Calculated properties

Within DFT-HSE06, the (110) surface of Ag2MnCr2S6 in C2/m (10.1 Å film) is found to have a largest local magnetic moment (spin contribution) of 3.580 μB.
The neutral point defect V_O (next to 3 Cd and 1 Cu) in copper cadmium indium oxide CuCd6InO8 in P-42m (supercell of 32 atoms) was studied in DFT-HSE06, where its electronic DOS in a window of about ±0.4 eV centered on the Fermi energy equals 0.073 states/eV per atom, its spin polarisation in the vicinity of the Fermi level equals -22.58 %, its cell spin magnetic moment equals 0.894 μB and its largest local magnetic moment (spin contribution) equals 0.742 μB.
Within DFT-r2SCAN, the Ti6C2O (001) surface in P4_2/mnm (film 13.7 angstroms in thickness) is found to have a surface energy of 3.27 J/m².
Within DFT-PBEsol, the (110) surface of Au5Zn4Al intermetallic in P4/mmm (film 6.7 angstroms in thickness) is found to have a surface energy of 0.91 J/m².
The point defect Sb_As in In4P3As in Pmm2 (1 out of 4) was studied in DFT-r2SCAN, where its substitution energy equals 0.56 eV.
Within PET-OMat-S (machine-learned potential), MnAu3 intermetallic in I4/mmm (remark: without LO-TO splitting) is found to have a highest-frequency Γ mode without LO–TO splitting of 156 cm-1.
A (001)-oriented slab of MgZrSn intermetallic (around 8 Å in thickness, indices relative to the ordered structure's axes, outermost Sn exchanged for Si) was studied in DFT-PBEsol, where its vacuum work function equals 4.03 eV.
Mg8SiGe3O16 in Pm was studied in rigid-ion Morse (force field), where its VRH shear modulus G equals 51.02 GPa, its Hill-averaged Young's modulus equals 133.2 GPa, its maximum zone-centre phonon frequency ω_max of the modelled cell equals 898.4 cm-1, its alloy formation enthalpy from the Pnma parent compounds Mg2SiO4 and Mg2GeO4 equals 2.911 meV atom⁻¹, its ν_H equals 0.306 and its v_L (polycrystal) equals 6.977 km s⁻¹.
Within DFT-HSE06, Y2Sc4AlN7 in R-3m is found to have a computed largest energy gap near the Fermi level of 1.020 eV and a computed E_LUMO − E_HOMO of 1.020 eV.
MgVCo2 in P4/mmm was studied in DFT-PBEsol, where its atomic volume equals 12.5 Å^3/atom.
The (100) surface of KMnTe2 in I-4m2 (6.4 Å film) was studied in TM (remark: doubtful), where its vacuum work function equals 3.82 eV.
A neutral Ti-on-Ru antisite (site 2 of 2) in TiRu3O8 in P2/m (48-atom cell) was studied in DFT-r2SCAN, where its mean outward NN displacement Δr around the defect equals -0.005 Å and its greatest distance moved by any host atom equals 0.053 Å.
The neutral point defect V_Pd (site 5 of 5) in CaLa3Pd12 intermetallic in P4/mmm (32-atom supercell, referenced to the pure elements) was studied in DFT-r2SCAN, where its formation energy E_f equals 1.18 eV.
Within DFT-r2SCAN, Y3Sc2SiTe5 in C2/m is found to have an electronic DOS in a window of about ±0.4 eV centered on the Fermi energy of 0.301 states/eV per atom and an alloy formation enthalpy from the C2/m parent compounds Sc5SiTe5 and Y5SiTe5 of 11.91 meV atom⁻¹.
Within DFT-r2SCAN, the (100) surface of Mg5In2Ga intermetallic in I4/mmm (film 6.7 angstroms in thickness) is found to have a vacuum work function of 3.79 eV.
ScGeTe in P4/nmm was studied in PET-OMat-S (machine-learned potential) (remark: without LO-TO splitting), where its highest-frequency Γ mode without LO–TO splitting equals 216 cm-1.
Au3Cu5 intermetallic in Cmmm was studied in GAM, where its electronic DOS in a window of about ±0.4 eV centered on the Fermi energy equals 0.282 states/eV per atom.
Within r²SCAN+D4, CaPS3 in R-3 is found to have a computed band gap of 3.09 eV.
Within PBEsol+SOC, Co3Ag intermetallic in Pmmn is found to have an electronic DOS in a window of about ±0.4 eV centered on the Fermi energy of 1.163 states/eV per atom, a largest local magnetic moment (spin contribution) of 1.755 μB and a largest absolute orbital contribution to an atom's magnetic moment of 0.092 μB.
BaMgSeSO8 in R3 was studied in MACE-MPA-0 (machine-learned potential), where its VRH shear modulus G equals 28.43 GPa, its Hill-averaged Young's modulus equals 70.90 GPa, its maximum zone-centre phonon frequency ω_max of the modelled cell equals 1052 cm-1, its alloy formation enthalpy from the R-3 parent compounds BaMgS2O8 and BaMgSe2O8 equals 4.634 meV atom⁻¹, its ν_H equals 0.247 and its v_L (polycrystal) equals 4.601 km s⁻¹.
Within PBEsol+D3(BJ), the point defect Pb_Al (site 6 of 6) in Al6P3As2Sb in Pm (1 out of 12) is found to have a computed E_LUMO − E_HOMO of 0.000 eV.
Within HSE12s, LaSF in P-6m2 is found to have a computed minimum vertical band gap of 2.580 eV. Experimentally, LaSF (P4/nmm) has a band gap of 2.71 eV (powder, diffuse reflectance).
Within DFT-r2SCAN, the (10-10) surface of Ti6AuAs2 in P-62m (18.2 Å film) is found to have a vacuum work function of 4.05 eV.
A sheet of CaO4Cl2 in Ccce (1 layer) was studied in r²SCAN+D4, where its ionisation energy equals 4.98 eV.
Within DFT-HSE06, the (100) surface of Cs2RbNbOF5 in I4mm (9.9 Å film) (remark: doubtful: it includes the strain energy of another functional's geometry) is found to have a surface energy of 0.25 J/m².
The (111) surface of EuPd3 intermetallic in Pm-3m (film 7.1 angstroms in thickness) was studied in DFT-HSE06, where its computed band gap equals 0.00 eV.
Within DFT-HSE06, B-type Y2O3 is found to have a computed largest energy gap near the Fermi level of 5.618 eV and a computed E_LUMO − E_HOMO of 5.618 eV. Experiment gives Y2O3 (Ia-3) a band gap of 5.5 eV.
Within PBEsol+D3(BJ), the (11-20) surface of sodium lithium beryllium phosphide NaLiBe2P2 in P-3m1 (film 9.1 angstroms in thickness) (remark: doubtful: it includes the strain energy of another functional's geometry) is found to have a surface energy of 1.19 J/m².
Within DFT-PBEsol, the (100) surface of Ag3AsS4 in I-42m (11.3 Å film) is found to have a surface energy of 0.36 J/m².
The (100) surface of InAl4Sb5 in I-4m2 (6.6 Å film) was studied in DFT-r2SCAN, where its surface energy equals 0.63 J/m².
Within SevenNet-0 (machine-learned potential), Al substituting for Ti in anti-CdI2-type Ti2O in P-3m1 (1 in 18) is found to have a substitution energy of 1.09 eV.
VCu2 intermetallic in Cmcm was studied in OFR2, where its electronic DOS in a window of about ±0.4 eV centered on the Fermi energy equals 0.826 states/eV per atom.